Computed values

As1 Cl6 N1 S2 [Immm, No. 71]
functional: rev-vdW-DF2
remark: doubtful
hole mass (harmonic mean over directions): 1.232 m_e

Mg1 O16 P4 Sn2 Zn1 [C2/m, No. 12], +3% biaxial strain parallel to (001), zero out-of-plane strain
functional: DFT-HSE06
calculated band gap: 4.46 eV

MoPt2Se5Te [Cm]
functional: r²SCAN+rVV10
density: 8.023 g/cm³
mean distance to the nearest neighbour: 2.482 Å
lattice constant a: 6.165 Å
lattice constant b: 11.13 Å
lattice constant c: 6.420 Å
β of the conventional cell: 108.7 °

Au1 Bi1 In2 Sn1 [P3m1, No. 156]
functional: DFT-PBEsol
density of states within about 0.2 eV of the Fermi level: 0.483 states/eV per atom

dicobalt nitride [Pbcn, No. 60]
functional: SevenNet-0 (machine-learned potential)
formation energy: 0.05 eV/atom

CsNaZnS2 [C2/c], +3% uniaxial strain along [100]
functional: DFT-r2SCAN
volume: 26.5 Å³/atom

Au1 Ir1 Ni6 [P4/mmm, No. 123]
functional: DFT-PBEsol
volume: 11.7 Å³/atom

Al1 In1 Li2 S1 Se3 [P1, No. 1]
functional: optB86b-vdW+U
hole mass (harmonic mean over directions): 0.632 m_e

Ba2 Ir1 O4 [P4/mmm, No. 123]
functional: vdW-DF-cx
largest spin moment on one atom: 1.491 μB
experiment: Ba2 Ir1 O4 (I4/mmm): ordered moment = 0.34 μB (for Ir, muon spin rotation)

Co1 Ga1 In1 O6 Sc1 [R3, No. 146]
functional: PET-OMat-S (machine-learned potential)
shear modulus (Hill average): 83.21 GPa
Young's modulus (Hill average): 215.6 GPa
elastic constant C11: 299.4 GPa
elastic constant C12: 142.0 GPa
elastic constant C13: 111.2 GPa
elastic constant C33: 261.6 GPa

TaF3Br [C2/m]
functional: HSE06+D3(BJ)
remark: doubtful
mean electron effective mass: 4.32 m_e

Co1 Rb1 S2 [R-3m, No. 166]
functional: DFT-HSE06
calculated band gap: 2.11 eV

MnAlSn [P4/nmm]
functional: PET-OMat-S (machine-learned potential)
remark: without LO-TO splitting
highest zone-center phonon frequency: 285 cm-1

Cu1 Ge2 S3 [P-3m1, No. 164]
functional: LAK
calculated band gap: 0.00 eV

Ga1 In2 S1 Te2 [P4mm, No. 99], P = 4 GPa
functional: DFT (LDA)
volume: 24.3 Å³/atom

Mo1 Pd10 V1 [C2/m, No. 12]
functional: BEEF-vdW
volume: 15.5 Å³/atom

Co1 Fe3 [Immm, No. 71], +1.5% (010) biaxial strain
functional: BEEF-vdW
net magnetic moment: 2.37 μB/atom
experiment: unstrained Co1 Fe3 (phase not stated): saturation moment per atom = 2.5 μB (approximate peak value of Fe-Co alloys near this composition)

C15 NbCo2 [Fd-3m], +3% uniaxial strain along [001]
functional: DFT (LDA)
volume: 12.1 Å³/atom
experiment: unstrained NbCo2 (Fd-3m): volume = 12.95 Å³/atom (diffraction)

B1 Cu1 Ti1 [R3m, No. 160]
functional: DFT-PBEsol
formation energy: -0.46 eV/atom

β-stannous selenide, under uniaxial strain of +2% in the [001] direction
functional: mBJ
hole mass (harmonic mean over directions): 0.128 m_e
experiment: unstrained SnSe (orthorhombic, Pnma): hole mass = 0.15 m_e (density-of-states)

Mo3 Nb1 [Immm, No. 71]
functional: DFT-HSE06
volume: 15.9 Å³/atom

Al9Y3N2 [P-3m1]
functional: r²SCAN+D3(BJ)
volume: 18.2 Å³/atom

MgCd2Zn3Te6 [Cm], -2.25% biaxial strain in the (010) plane
functional: r²SCANh
calculated smallest direct gap: 1.925 eV

In1 Mg3 Pb2 Pd2 Ru1 [Amm2, No. 38]
functional: rev-vdW-DF2
remark: doubtful: it includes the strain energy of another functional's geometry
formation energy: -0.24 eV/atom

CuCPS [R3m]
functional: DFT-PBEsol
mean electronic relative permittivity: 7.675
long-wavelength refractive index (mean over directions): 2.770

elemental lead [I4/mmm, No. 139]
functional: DFT-HSE06
density of states within about 0.4 eV of the Fermi level: 0.461 states/eV per atom

Bi2TeO6 [Cmce], -1% biaxial strain in the (100) plane
functional: r²SCAN50
calculated smallest direct gap: 5.812 eV

perovskite lanthanum lutetium oxide
functional: DFT-HSE06
formation energy: -3.66 eV/atom

Cs3 Pb1 Sb3 [Cm, No. 8]
functional: DFT-PBEsol
volume: 43.9 Å³/atom

C1 Ca2 Ir1 Zn1 [P4/mmm, No. 123], P = 15 GPa
functional: DFT-r2SCAN
calculated band gap: 0.00 eV

Br2 Cl4 K1 Mo1 Rb1 [C2, No. 5], under uniaxial strain of -1.2% in the [001] direction
functional: DFT-HSE06
largest spin moment on one atom: 1.527 μB

RbFeGaF6 [P312]
functional: DFT-HSE06
volume: 17.0 Å³/atom